Computed values

HSE06 predicts that Rb4Ge(P2S6)2 (C2/c) has a heat of formation of -0.8 eV atom⁻¹. r2SCAN+rVV10 gives MgCr2O4 (Fd-3m) a heat of formation of -2.7 eV atom⁻¹. Experimentally, it has a formation enthalpy of -1784.1 kJ/mol (298 K). r2SCAN, corrected for spin-orbit coupling gives Tl2Cu2SnS4 (Ibam) a heat of formation of -0.4 eV atom⁻¹. BEEF-vdW gives spinel ZnGa2O4 (Fd-3m) a heat of formation of -1.7 eV atom⁻¹. vdW-DF2 predicts that RbSb (P212121) has a heat of formation of -0.5 eV atom⁻¹. Measurements on it find a formation enthalpy of -100 kJ/mol, or -0.5182 eV/atom (298.15 K, National Bureau of Standards selected value). LAK gives A15 Nb3Pb a heat of formation of 0.1 eV atom⁻¹. In experiments on it, the formation enthalpy is -41.6 kJ/mol (high-temperature direct synthesis calorimetry). optB88-vdW predicts that LiGaO2 (Pna21) has a heat of formation of -2.2 eV atom⁻¹. PBEsol predicts that Ni2TaAl (Fm-3m) has a heat of formation of -0.5 eV atom⁻¹. PBE gives TiCl4 (P21/c) a heat of formation of -1.7 eV atom⁻¹. HSEsol gives CoPS3 (C2/m) a heat of formation of -0.5 eV atom⁻¹. HSE06+D3 predicts that Ba2ZrS4 (I4/mmm) has a heat of formation of -2.2 eV atom⁻¹. SCAN predicts that chalcopyrite CuAlSe2 (I-42d) has a heat of formation of -0.7 eV atom⁻¹. revPBE+D3 predicts that YNiGe3 (Cmmm) has a heat of formation of -0.7 eV atom⁻¹. BEEF-vdW, with its ensemble's spread predicts that C15 LuFe2 (Fd-3m) has a heat of formation of -0.1 eV atom⁻¹.